{"formula": "Cs-Cd-Tl-Pb compound Cs6CdTl6Pb6", "sg": "R-3", "xc": "r2SCAN", "cell volume per atom [Å3/atom]": 42.7}
{"formula": "rhenium iridium boride (Re2IrB6)", "sg": "Cmcm", "xc": "r2SCAN", "cell volume per atom [Å3/atom]": 9.1}
{"formula": "BrInO3Se", "sg": "Pnma", "xc": "r2SCAN", "cell volume per atom [Å3/atom]": 18.0}
{"formula": "indium chloride (InCl3)", "sg": "C2/m", "xc": "r2SCAN", "cell volume per atom [Å3/atom]": 28.1}
{"formula": "Al2O3", "sg": "Pnma", "xc": "HSE06", "cell volume per atom [Å3/atom]": 9.3, "experimental value": "Al2O3 (R-3c): volume 8.50 Å³/atom (diffraction)"}
{"formula": "MgZr2", "sg": "R-3m", "xc": "r2SCAN", "cell volume per atom [Å3/atom]": 23.5}
{"formula": "monoclinic Al2Lu4O9", "xc": "r2SCAN", "cell volume per atom [Å3/atom]": 12.9}
{"formula": "Zr2NbVZn", "sg": "I4mm", "xc": "PBEsol", "cell volume per atom [Å3/atom]": 17.7}
{"formula": "titanium tungsten oxide (TiWO2)", "sg": "Pmn2_1", "xc": "r2SCAN", "cell volume per atom [Å3/atom]": 12.1}
{"formula": "lithium tantalum oxide (Li3TaO4)", "sg": "C2/m", "xc": "PBEsol", "cell volume per atom [Å3/atom]": 9.3, "experimental value": "Li3TaO4 (C2/c): volume 9.39 Å³/atom (diffraction)"}
{"formula": "CuPt-ordered In0.5Ga0.5P", "xc": "r2SCAN", "cell volume per atom [Å3/atom]": 23.0}
{"formula": "BiLa3O2Se", "sg": "R3m", "xc": "r2SCAN+rVV10", "cell volume per atom [Å3/atom]": 24.9}
{"formula": "12H AlON polytypoid (Al6N4O3)", "sg": "P6_3/mmc", "xc": "r2SCAN", "cell volume per atom [Å3/atom]": 9.9}
{"formula": "vacancy-ordered double perovskite Cl6Cs2Sn", "sg": "Fm-3m", "xc": "r2SCAN", "cell volume per atom [Å3/atom]": 31.9, "experimental value": "volume 30.77 Å³/atom (diffraction)"}
{"formula": "ordered Cd0.5Zn0.5As2", "sg": "P2_1/c", "xc": "r2SCAN", "cell volume per atom [Å3/atom]": 25.2}
{"formula": "Tc3H", "sg": "R-3c", "xc": "r2SCAN", "cell volume per atom [Å3/atom]": 11.1}